Computed values

MACE-MPA-0 (machine-learned potential) predicts that Ca3Cu8 (space group Im-3m) (remark: without LO-TO splitting) has a highest phonon wavenumber at q = 0 (without LO–TO splitting) of 212 1/cm.

PET-MAD-S 1.6 (machine-learned potential) gives NiSi2 (space group Fm-3m) (at 12 GPa) (remark: without LO-TO splitting) a highest phonon wavenumber at q = 0 (without LO–TO splitting) of 373 1/cm.

SevenNet-l3i5 (machine-learned potential) predicts that Na2TaNbO6 (space group Pm) (remark: without LO-TO splitting) has a highest phonon wavenumber at q = 0 (without LO–TO splitting) of 852 1/cm.

DFT (PBEsol) gives Ca2GaTaO6 (space group I4/m) (remark: without LO-TO splitting) a highest phonon wavenumber at q = 0 (without LO–TO splitting) of 848 1/cm.

DFT (PBE) predicts that Mg2HfSiO6 (space group R3) (remark: without LO-TO splitting) has a highest phonon wavenumber at q = 0 (without LO–TO splitting) of 695 1/cm.

DFT (PBE) predicts that cubic GaN (+0.75% [001] uniaxial strain) (remark: without LO-TO splitting) has a highest phonon wavenumber at q = 0 (without LO–TO splitting) of 513 1/cm. When unstrained GaN (F-43m) is measured, the highest zone-centre phonon is 552 cm⁻¹.

DFT-LDA gives SnSiGe2 (space group P3m1) (+3% (0001) biaxial strain) (remark: without LO-TO splitting) a highest phonon wavenumber at q = 0 (without LO–TO splitting) of 342 1/cm.

PET-OMat-S (machine-learned potential) predicts that AuCu3-type ScIn3 (space group Pm-3m) (-1.2% uniaxial strain along [111]) (remark: without LO-TO splitting) has a highest phonon wavenumber at q = 0 (without LO–TO splitting) of 181 1/cm.

MACE-MPA-0 (machine-learned potential) predicts that HfTaSi4 (space group P2/c) (remark: without LO-TO splitting) has a highest phonon wavenumber at q = 0 (without LO–TO splitting) of 340 1/cm.

GFN1-xTB (tight binding) gives Sn5Si3 (space group P3m1) (remark: without LO-TO splitting) a highest phonon wavenumber at q = 0 (without LO–TO splitting) of 351 1/cm.

DFT (PBE) predicts that rutile GeO2 (-0.8% [100] uniaxial strain) (remark: without LO-TO splitting) has a highest phonon wavenumber at q = 0 (without LO–TO splitting) of 790 1/cm. Experimentally, unstrained GeO2 (rutile, P42/mnm) has a highest zone-centre phonon of 870 cm⁻¹ (single crystal, B2g, Raman).

MACE-MPA-0 (machine-learned potential) predicts that KLaNbRuO6 (space group F-43m) (remark: without LO-TO splitting) has a highest phonon wavenumber at q = 0 (without LO–TO splitting) of 728 1/cm.

PET-MAD-S 1.6 (machine-learned potential) predicts that Cu2SSe (space group P3m1) (remark: without LO-TO splitting) has a highest phonon wavenumber at q = 0 (without LO–TO splitting) of 317 1/cm.

SevenNet-l3i5 (machine-learned potential) gives Sn2ScTaO6 (space group P4/mmm) (remark: without LO-TO splitting) a highest phonon wavenumber at q = 0 (without LO–TO splitting) of 740 1/cm.

MACE-MPA-0 (machine-learned potential) gives TaTiO4 (space group P21/c) (remark: without LO-TO splitting) a highest phonon wavenumber at q = 0 (without LO–TO splitting) of 664 1/cm.

rVV10 gives Pb3ZnO4 (space group P4/mmm) (remark: without LO-TO splitting) a highest phonon wavenumber at q = 0 (without LO–TO splitting) of 507 1/cm.